Calculated properties

When CSi2O6 (C2) is calculated with MACE-MPA-0 (machine-learned potential), the energy of formation is -2.3 eV per atom. When NaLiTa2O6 (R3) is calculated with LDA (remark: doubtful: it includes the strain energy of another functional's geometry), the energy of formation is -3.1 eV per atom. When Bi2RuLaO6 (R3) is calculated with PBEsol, the energy of formation is -1.6 eV per atom. When wurtzite CuI (P63mc) is calculated with PBE, the energy of formation is -0.3 eV per atom. In the lab, CuI (marshite, F-43m) shows a formation enthalpy of -67.8 kJ/mol (298 K). We ran WC on NaLaZr2O6 (Pmma) (Pmma order with 67% unlike pairs) (remark: doubtful: it includes the strain energy of another functional's geometry) and found that its energy of formation is -3.4 eV per atom. When WMo3Te8 (Pmm2) is calculated with PBE+rVV10L (remark: doubtful: it includes the strain energy of another functional's geometry), the energy of formation is -0.2 eV per atom. When Mg2ZnSTe2 (P3m1) is calculated with MACE-MPA-0+D3(BJ) (machine-learned potential), the energy of formation is -0.7 eV per atom. When BaSrTi2O6 (Cm) is calculated with PBEsol, the energy of formation is -3.3 eV per atom. When Ni2InSb (P21) is calculated with MACE-MPA-0 (machine-learned potential), the energy of formation is 0.0 eV per atom. We ran PBE on Sr2SbNbO6 (Pmm2) (remark: doubtful: it includes the strain energy of another functional's geometry) and found that its energy of formation is -2.2 eV per atom. We ran PBE on Hg2GaAlS4 (I-4) and found that its energy of formation is -0.4 eV per atom. We ran PBEsol on Fe3Co3O8 (R-3m) and found that its energy of formation is -1.1 eV per atom. We ran PBE on KNaMg2As2 (P4mm) (remark: doubtful: it includes the strain energy of another functional's geometry) and found that its energy of formation is -0.6 eV per atom. We ran PBE on TiSnSe4 (Imma) and found that its energy of formation is -0.7 eV per atom. When TaNbN (P3m1) is calculated with PBE, the energy of formation is -0.8 eV per atom. We ran MACE-MPA-0 (machine-learned potential) on Sc2HgSe2Te2 (R3m) (remark: doubtful: it includes the strain energy of another functional's geometry) and found that its energy of formation is -0.9 eV per atom. When LuCuNI (P3m1) is calculated with PBEsol (remark: doubtful), the energy of formation is -0.9 eV per atom. We ran PBE on Sr2TiNbO6 (I4/m) and found that its energy of formation is -3.0 eV per atom. When InAlS3 (P63/mmc) is calculated with PET-OMAD-S (machine-learned potential), the energy of formation is -0.8 eV per atom. We ran PBEsol on ordered Cd0.5Hg0.5O (P3m1) and found that its energy of formation is -0.6 eV per atom. When WTeO6 (Fm-3m) is calculated with PBEsol, the energy of formation is -1.5 eV per atom. When In4AlGa3N7Sb (Pm) is calculated with LDA (remark: doubtful: it includes the strain energy of another functional's geometry), the energy of formation is -0.4 eV per atom. When Ta3WSi8 (C2) is calculated with PBEsol, the energy of formation is -0.3 eV per atom. We ran PBEsol on HfMoCN (P3m1) and found that its energy of formation is -0.7 eV per atom. When TiMoGe (R3m) is calculated with LDA (remark: doubtful: it includes the strain energy of another functional's geometry), the energy of formation is 0.1 eV per atom. We ran PBEsol on NiAs-type CrAs and found that its energy of formation is -0.2 eV per atom. We ran PBEsol on rock-salt AlAs and found that its energy of formation is -0.2 eV per atom. Experiment gives AlAs (F-43m) a formation enthalpy of -0.6 eV/atom. When L10 FePt (P4/mmm) is calculated with PET-OMat-S (machine-learned potential), the energy of formation is -0.2 eV per atom. In experiments on it, the formation enthalpy is -45.9 kJ/mol (give or take 0.02). We ran SevenNet-l3i5 (machine-learned potential) on NbRu2Al (P4/mmm) and found that its energy of formation is -0.5 eV per atom. When LaNi4Ga (P-6m2) is calculated with PBEsol, the energy of formation is -0.4 eV per atom. We ran r2SCAN on IrSbS (Pmn21) (remark: doubtful: it includes the strain energy of another functional's geometry) and found that its energy of formation is -0.5 eV per atom. We ran PBEsol on PbSiGe2 (P2) (remark: doubtful: it includes the strain energy of another functional's geometry) and found that its energy of formation is 0.3 eV per atom.